First-principles data

* MgSc2GeO6 [R3], Sb substituting for Ge, 14.3% Sb: CAM-B3LYP calculated occupied-unoccupied gap 4.436 eV, net spin magnetization integrated over the cell 1 μB, highest spin moment of any atom 0.355 μB
* Y₃N₂ [R3̄m], neutral V_Y defect (3-fold site), supercell size: 35 atoms: r2SCAN-L electronic density of states near the Fermi level (within about 0.4 eV) 0.563 states/eV per atom
* Nb₃ReSe₈ [Cm], sheet, 1 monolayer: HSE06+D3(BJ) (remark: doubtful: it includes the strain energy of another functional's geometry) formation energy from the elements -0.72 eV atom⁻¹
* CaYCu2Ge2 [P-3m1], (11-20) surface, 4.2 Å film: HISS calculated E_gap 0.00 eV
* α-SnSe, Al_Sn defect, substituted fraction x = 1/16: LDA calculated largest Eg near the Fermi energy 0.387 eV, calculated occupied-unoccupied gap 0.000 eV [experiment: undoped SnSe (orthorhombic (GeS-type, Pnma)): band gap = 0.89 eV (single crystal, 300 K, optical absorption)]
* La2Ag3Cu2 [C2/m], In substituting for Ag (11-fold site), 1 in 12: PBEsol ΔE_sub -0.29 eV
* Pb2STe [P-1]: M06-SX calculated largest Eg near the Fermi energy 1.137 eV, calculated occupied-unoccupied gap 1.137 eV
* Cr₄Ru₈Be₃Sn [Pm3̄m]: r2SCAN orbital contribution to the magnetic moment of the most magnetic element -0.005 μB, ΔE_mix vs. Fm3̄m CrRu₂Sn and Fm3̄m CrRu₂Be 67.42 meV/atom, VRH Poisson's ratio 0.306, polycrystalline longitudinal sound velocity 6.285 km s⁻¹, transverse acoustic velocity vT in polycrystalline form 3.321 km s⁻¹, θD from elastic constants 474.7 K
* Hg₃SeTe₂ [Imm2]: HSE06 calculated E_gap 0.00 eV
* LiScTiRuO₆ [P2₁]: PBEsol (remark: doubtful: two programs disagree under PBEsol) highest spin moment of any atom 1.354 μB
* Li₂TlAsI₆(112̄0) slab [R3̄], thickness t = 10.8 Å: PET-MAD-S 1.6 (machine-learned potential) surface energy γ 0.13 J/m2
* Pd₂GeO₆, neutral V_O defect (next to 3 Pd) in a sheet, supercell size: 27 atoms: LAK (remark: doubtful) EA 6.91 eV
* Ir₄SnPb₃ [Imm2]: PBEsol electronic density of states near the Fermi level (within about 0.4 eV) 0.530 states/eV per atom, ΔE_mix vs. P63/mmc IrSn and P63/mmc IrPb 1.855 meV/atom
* Ba₂OHI, (100) film, thickness: approx. 12 Å, indexing: ordered cell, substitution: Pb for outermost Ba: HSE06 EA 2.04 eV
* PbO₂ [Pnma]: r2SCAN formation energy from the elements -0.93 eV atom⁻¹ [experiment: PbO2 (plattnerite, P42/mnm): formation enthalpy = -277.4 kJ/mol (298.15 K)]
* Heusler ScPd2Al [Fm-3m], (110) surface, 11.1 Å film: PET-MAD-S 1.6 (machine-learned potential) surface energy γ 1.38 J/m2